Ti3Mo3Al4 (Amm2) (+2.25% shear strain between [001] and [100]) was studied in DFT (PBEsol), where its computed band gap E$_g$ equals 0.00 eV.
A 2D form of Mo$_2$HfSe$_5$Te was studied in rev-vdW-DF2, where its computed band gap E$_g$ equals 0.00 eV.
ordered AlAs$_{0.75}$Sb$_{0.25}$ (Pmm2) ((100)-plane biaxial strain: -2.4%) was studied in DFT (PBEsol), where its computed band gap E$_g$ equals 0.72 eV.
Experiment gives Al0.25Ga0.75N (alloy) an optical gap of 4.2 eV (film, nanostructure, 10 K, approximate absorption edge, waveguide layer in GaN quantum dot heterostructure, photoluminescence excitation). ordered Al$_{0.25}$Ga$_{0.75}$N (P3m1) (-1.5% axial strain in the [11$\bar{2}$0] direction) was studied in HSE06@PBE, where its computed band gap E$_g$ equals 3.62 eV.
Mo4Se7Te (Pm) (+3% biaxial strain in the (001) plane) was studied in GW (G0W0@PBE), where its computed band gap E$_g$ equals 0.89 eV.
Sn$_3$GeSi$_2$N$_8$ (Pm) ((001)-plane biaxial strain: +3%) was studied in HSE06@PBE, where its computed band gap E$_g$ equals 2.45 eV.
As measured, GeSe (Pnma) at ambient pressure has a band gap of 1.0 eV (single crystal, optical absorption). germanium selenide (Ibam) (P = 2 GPa) was studied in LDA+SOC, where its computed band gap E$_g$ equals 0.00 eV.
ScCu2InO4 (C2/m) (-1% biaxial strain in the (001) plane) was studied in DFT-LDA, where its computed band gap E$_g$ equals 1.31 eV.
When MgZn2O3 (alloy, P63mc) is measured, the band gap is 3.99 eV (film, optical transmission). MgZn2O3 (Cm) (-1.6% biaxial strain in the (001) plane) was studied in PBE+D4, where its computed band gap E$_g$ equals 1.50 eV.
Within DFT (PBEsol), ZrSnSi2O8 (Pm) is found to have a computed band gap E$_g$ of 3.03 eV.
When CeFe4P12 (Im-3) is measured, the band gap is 0.1 eV (filled skutterudite, NMR). Within HSE06 hybrid DFT, filled skutterudite CeFe4P12 (Im-3) is found to have a computed band gap E$_g$ of 1.37 eV.
Within HSE06@PBE, Ge$_2$OF$_2$ (C2/m) ((001) plane strained biaxially by -1.5%, remaining dimensions unchanged) is found to have a computed band gap E$_g$ of 3.96 eV.